triclinic PdSn(BO3)2 (space group P-1, No. 2)
functional: r2SCAN
elastic modulus c24: -18.3 GPa
elastic modulus c25: 8.0 GPa
elastic modulus c26: 14.0 GPa
elastic modulus c34: -31.5 GPa
elastic modulus c35: 12.6 GPa
elastic modulus c36: 7.4 GPa

TiCrMnAl (space group F-43m)
functional: r2SCAN
Ti atomic magnetic moment μ(Ti): -0.47 Bohr magnetons
Al atomic magnetic moment μ(Al): -0.04 Bohr magnetons

monoclinic Tl2In2Se3 (space group C2/m, No. 12)
functional: r2SCAN+rVV10
formation enthalpy: -0.57 eV/atom

tetragonal Rh2Ga3 (space group I4/mmm, No. 139)
functional: r2SCAN
Drude plasma frequency: 4.05 eV
square root of the mean-square Fermi velocity: 3.80 ×10⁵ m/s
ρ_0 × λ: 12.1 ×10⁻¹⁶ Ω m²
minimum plasma frequency: 2.56 eV
largest principal value of ω_p: 4.62 eV
resistivity–mean free path product along the best axis: 9.21 ×10⁻¹⁶ Ω m²

LaCoSb2 (space group P4/nmm)
functional: r2SCAN
calculated band gap in the presence of spin-orbit coupling: 0.00 eV

orthorhombic V5Ru3 (space group Cmmm, No. 65)
functional: r2SCAN
lightness (L*): 82
a*: 0.00
b* coordinate in CIELAB colour space: -2
C* (CIELAB color): 2

CuMn2F9 (space group P-3m1)
functional: HSE06
calculated band gap in one spin channel: 5.45 eV

trigonal NaLiTa2Se4 (space group P-3m1, No. 164)
functional: r2SCAN
E(VB) − E(VB−1): 0.61 eV

monoclinic Rb2MnBr4 (space group P2_1/m, No. 11)
functional: r2SCAN+U+rVV10
VB1–VB2 splitting in the spin channel of the VBM: 0.00 eV

hexagonal CaPdGa (space group P-62m, No. 189)
functional: r2SCAN
mean atomic volume: 19.9 Å³ per atom

orthorhombic Ca5Al2Sb6 (space group Pbam, No. 55)
functional: r2SCAN+rVV10
aluminum electric field gradient (V_zz): 1.45 ×10²¹ V/m²
η_Q(Al): 0.19
magnitude of the Al quadrupole coupling constant: 5.15 MHz
highest nuclear quadrupole resonance frequency of aluminum: 1.53 MHz

cubic Ag3InTiS4 (space group P-43m, No. 215)
functional: r2SCAN+rVV10
E_hull: 172 meV atom⁻¹
cohesive energy (E_coh): 3.84 eV/atom
density ρ: 4.54 g cm⁻³

KV4O10 (space group Cmcm)
functional: r2SCAN+U
mean atomic volume: 13.3 Å³ per atom
experimental value: volume 13.26 Å³/atom (diffraction)

CaMnOS (space group Cmc21)
functional: r2SCAN
Pugh's ductility index (B/G): 2.19
longitudinal wave velocity: 5.99 km/s
transverse acoustic velocity: 3.19 km/s
Debye sound velocity v_D: 3.56 km/s
θ_D: 404 K
theoretical minimum κ_L: 1.0 W/m·K

triclinic C10H6BrN3S (space group P-1, No. 2)
functional: HSE06
calculated E_gap: 3.23 eV

Ca11(CN2)2N6 (space group P42/mnm)
functional: r2SCAN
carbon electric field gradient (V_zz): -4.00 ×10²¹ V/m²
η_Q(C): 0.02

orthorhombic Sr2CaRh (space group Cmcm, No. 63)
functional: r2SCAN+rVV10
worst-axis ρ_0λ: 32.1 ×10⁻¹⁶ Ω m²

La2CoGe (space group P21/m)
functional: r2SCAN
real relative permittivity (n² − k²) at 633 nm: 2.9
imaginary part of the dielectric function at 633 nm: 18

monoclinic Ba2ZnCl6 (space group P2_1/c, No. 14)
functional: r2SCAN+rVV10 shifted to the HSE06 gap
refractive index n at 14° from [100] (λ = 589 nm): 1.80
refractive index n along [010] at λ = 589 nm: 1.81
refractive index at 47° from [001] at a wavelength of 589 nm: 1.82

tetradymite Bi2Te2S
functional: r2SCAN+rVV10
electron effective mass for density of states calculations: 0.13 m₀
N_c at 300 K: 1.1e+18 per cm³
energy of the next conduction band above the lowest one: 0.71 eV
hole effective mass m_p*: 0.28 m₀
m_dh*: 0.25 m₀
effective density of states for holes at T = 300 K: 3.2e+18 per cm³

orthorhombic Dy3Pt2Ga9 (space group Immm, No. 71)
functional: r2SCAN
absorptive part ε_2 of the interband dielectric function averaged from 800 to 2500 nm: 30

Sc2InN (space group P63/mmc)
functional: r2SCAN
minimum scandium–nitrogen bond distance d_min: 2.23 angstrom
minimum scandium–indium bond distance d_min: 3.14 angstrom

tetragonal BaLaZnRuO6 (space group I-4, No. 82)
functional: r2SCAN
Ba 5p electron count per atom (filled states): 5.9
occupied Ba 5p band centre relative to the VBM: -10.56 eV
La 5d electron count per atom (filled states): 1.1
occupied La 5d band centre relative to the VBM: -3.16 eV
La 4f electron count per atom (filled states): 0.2
occupied La 4f band centre relative to the VBM: -2.26 eV

Ag4ICl3 (space group I-42m)
functional: r2SCAN+rVV10 shifted to the HSE06 gap
calculated absorption threshold measured from the band-gap energy: 0.02 eV
direct absorption onset at α = 10 μm⁻¹: 4.57 eV
direct absorption coefficient at 589 nm: 0.00 per μm
photovoltaic efficiency limit of a 0.5 μm film from direct optical transitions: 10.7 %

orthorhombic Ag5Au12Al2 (space group Immm, No. 71)
functional: r2SCAN
⟨V_Bader⟩(Ag): 15.6 Å^3
⟨V_Bader⟩(Au): 20.1 Å^3
⟨V_Bader⟩(Al): 6.3 Å^3

tetragonal Ti4In2C (space group I4_1/amd, No. 141)
functional: r2SCAN
density of states at the Fermi level: 0.41 per eV per atom

orthorhombic CrFe2B4 (space group Immm, No. 71)
functional: r2SCAN
volume-normalised absorption cross-section of a small spherical particle in water over 400–700 nm: 13 μm²/μm³
volume-normalised absorption cross-section of a small spherical particle in water over 700–1350 nm: 4.6 μm²/μm³

tetragonal Ta5W4Mo (space group P4/mmm, No. 123)
functional: r2SCAN
bare conduction-electron plasma energy E_p: 7.62 eV
unscreened plasma energy (minimum over polarisation directions): 7.17 eV
plasmonic quality factor −ε_1/ε_2 at 633 nm: 0.21
solar absorptivity of the opaque material: 35 %
luminous transmittance of a 10 nm thick film: 28 %
hyperbolic spectral bandwidth Δ(ħω): 0.00 eV

ScIr5Ga4 (space group P4/mmm)
functional: r2SCAN
absorptive part ε_2 of the interband dielectric function averaged from 800 to 2500 nm: 27

orthorhombic ScNiB4 (space group Pbam, No. 55)
functional: r2SCAN
compression modulus: 221 GPa

LaMg2AuSn (space group I4mm)
functional: r2SCAN
compression modulus: 64 GPa

monoclinic Au2HfTe3 (space group C2/m, No. 12)
functional: r2SCAN with spin–orbit coupling
VB spin splitting: 0.00 meV
VB spin-splitting coefficient α: 0.00 eV Å
energy separation of the spin-split conduction bands: 0.00 meV
linear spin-splitting coefficient of the conduction band: 0.00 eV Å